Simulation summary

Compound  Space group  Theory  Result  experiment
Tl3AsS4  Pnma, #62  PBE0  unit-cell parameter a 9.204 Å; b 11.120 Å; unit cell dimension c 9.299 Å  a = 8.894, b = 10.855, c = 9.079 Å (diffraction, on the paper's own axes)
tetragonal potassium trifluorocuprate(II)  I4/mcm, #140  r2SCAN+rVV10  unit-cell parameter a 5.778 Å; unit cell dimension c 7.793 Å  a = 5.855, c = 7.852 Å (tetragonal distorted perovskite, X-ray diffraction)
wolframite-type magnesium wolframate  P2/c, #13  LDA  unit-cell parameter a 4.634 Å; b 5.617 Å; unit cell dimension c 4.876 Å; unit-cell angle β 90.38 deg  a = 4.689, b = 5.675, c = 4.928 Å (wolframite, powder x-ray diffraction, on the paper's own axes)
SrMgF4  P21  r2SCAN  unit-cell parameter a 7.461 Å; b 16.865 Å; unit cell dimension c 7.796 Å; unit-cell angle β 105.02 deg  -
δ-AuSn  P63/mmc  HSE06+D3  unit-cell parameter a 4.284 Å; unit cell dimension c 5.520 Å  a = 4.322, c = 5.523 Å (hP4)
rock-salt CaO  Fm-3m  r2SCAN+D3  unit-cell parameter a 4.774 Å  a = 4.811 Å
Pb3Bi(PO4)3  Cc, #9  r2SCAN  unit-cell parameter a 10.432 Å; b 14.728 Å; unit cell dimension c 9.020 Å  -
SrMn2As2  P-3m1  HSE06  unit-cell parameter a 4.343 Å; unit cell dimension c 7.320 Å  a = 4.29, c = 7.24 Å (trigonal, corrugated honeycomb Mn layers, single crystal, 5 K, single-crystal neutron diffraction)